Calculations on Si: the Si(001) surface with 2 N, 1 O and 1 H added, and 1 Si removed, structure 1cb5df with our DFT code (PBEsol) yield an energy from the start of -1.04 eV.

With r2SCAN+rVV10, we obtain for Ba₂Pt (R3̄m) a density of 5.86 g/cm³, a cohesive energy of 4.19 eV/atom and a states at Fermi level of 0.437 per eV per atom.

With r2SCAN+rVV10, we obtain for Ba3NiRh (R3m) a volume of 38.8 Å³/atom.

Calculations on TiC electrode on a HfO₂/SiO₂ gate dielectric (2.5 nm/0.7 nm) with 3 oxygen-plane and 4 contact-plane vacancies and the second plane containing 3 nitrogen and 1 oxygen with Tsu-Esaki tunnelling with the PBEsol/HSE06 barrier and PBEsol band mass yield a log10 of the gate leakage of -4.52 A/cm².

Measurements on CaSiO3 (triclinic, P-1) find a formation enthalpy of -3.389 eV/atom. With r2SCAN meta-GGA, we obtain for CaSiO₃ (I4/mcm) an energy of formation of -3.08 eV/atom.

Calculations on BaIrGa (P4/nmm) with r2SCAN meta-GGA yield a density of 8.17 g/cm³, a cohesive energy of 4.56 eV/atom and a states at Fermi level of 0.07 per eV per atom.

Calculations on CuInSe₂ grown at 450 °C (anion share 0.8, Cu share 0.5) with Li at a doping level of 10^18 cm⁻³ with our DFT code (r2SCAN) yield a log10 of the holes per cm³ of 20.86, an acceptor level of 0.0386 eV, a log10 of the compensating charge per cm³ of 17.67 and a supersaturation of -0.516 eV.

With r2SCAN+rVV10, we obtain for the ThZr₃Te(0 0 1) surface (I4/mmm) a work function of 2.57 eV.

Calculations on LaNi2As2 (P4/nmm) with r2SCAN meta-GGA yield a net moment of 0.00 μB/atom.

Measurements on CaWO4 (I41/a) find a volume of 13.03 Å³/atom (diffraction). With r2SCAN meta-GGA, we obtain for scheelite CaWO₄ a volume of 13.0 Å³/atom.

With r2SCAN meta-GGA, we obtain for Ba2CaPd2 (P4/mbm) an energy of formation of -0.49 eV/atom.

With r2SCAN, against HSE06's band edges, we obtain for interstitial H in Na3RhCl6 (P-31c) a defect's deepest level, from the nearer band edge of 1.64 eV, a defect's donor level, below the conduction-band bottom of 1.64 eV and an interstitial hydrogen's acceptor level above the valence-band top of 2.22 eV.

With r2SCAN meta-GGA, we obtain for Li₄AsCl (I4₁/a) a volume of 18.9 Å³/atom.

With DFT (PBE), we obtain for WPt (Pmma) a net moment of 0.00 μB/atom.

With r2SCAN+rVV10, we obtain for LiLaSiS₄ (Ama2) a net moment of 0.00 μB/atom.

Calculations on TlCaI3 (Pnma) with HSE06 hybrid DFT yield a calculated least direct gap of 3.88 eV.

Calculations on TlCa₂BiO₆ (R3) with r2SCAN meta-GGA yield an energy of formation of -1.88 eV/atom.

Calculations on GaN, doped with 10^17 cm⁻³ Mg, grown at 1250 °C with anion share 1 and 10^−2 bar of hydrogen, annealed at 800 °C with VASP (PBEsol with hybrid band edges) (remark: hydrogen from H2 or its compound with the anion, whichever gives it the lower chemical potential) yield an acceptor level of 0.529 eV.

Calculations on the ZnPdSb₂F₁₆(0 0 1) surface (P1̄) with HSE06, with the vacuum from r2SCAN+rVV10 yield an ionisation energy by HSE06 of 12.18 eV and an electron affinity by HSE06 of 8.34 eV.

With r2SCAN meta-GGA, we obtain for Fe2TiSi (Fm-3m) a density of 6.93 g/cm³, an energy above competing phases of -37 meV/atom and a cohesive energy of 5.20 eV/atom.

With HSE06 hybrid DFT, we obtain for RbVB₂O₆ (Pmn2₁) a calculated least direct gap of 3.97 eV.

Calculations on antiperovskite Na₃OBr with r2SCAN meta-GGA yield a net moment of 0.00 μB/atom.

With learned potential, on a structure that it relaxed and DFT didn't, we obtain for the WOs₂(0 1 0) surface (P2₁/m) an adsorption energy of N by a learned potential, which relaxed the structure of -1.33 eV, an adsorption energy of O by a learned potential, which relaxed the structure of -1.33 eV and an adsorption energy of N less that of O by a learned potential, which relaxed the structure of 0.00 eV.

With r2SCAN meta-GGA, we obtain for the ZrCuAu₂(1 1 1) surface (Fm3̄m) a surface energy of 1.39 J/m2.

With r2SCAN+rVV10, we obtain for the Th₂H(NH₂)N₂(0 0 1) surface (Cm) a surface energy of 0.30 J/m2.

With r2SCAN meta-GGA, we obtain for CaCo₂O₄ (Pmmn) an energy of formation of -1.87 eV/atom.

Calculations on the (10-10) surface of LaRh3B2 (P6/mmm) with r2SCAN+rVV10 yield a surface energy of 2.31 J/m2.

In experiments on Sc6WO12 (R-3), the volume is 11.64 Å³/atom (diffraction). With r2SCAN meta-GGA, we obtain for Sc6WO12 (R-3) a volume of 11.3 Å³/atom.

With r2SCAN meta-GGA, we obtain for LaMg₂Ge₂ (P4/mmm) a volume of 22.4 Å³/atom.

With DFT (PBE), we obtain for the SrPb(1 1 1) surface (Cmcm) a work function of 3.31 eV.

With VASP (r2SCAN), we obtain for a crystal of InP strained to +0.6% and doped with 4×10¹³ beryllium atoms per cubic centimeter (remark: the next with an even envelope) a splitting to the next level of 25.7 meV.

With r2SCAN meta-GGA, we obtain for the (101) surface of BaBe4Si3 (P4/mmm) (another cut) a surface energy of 0.95 J/m2.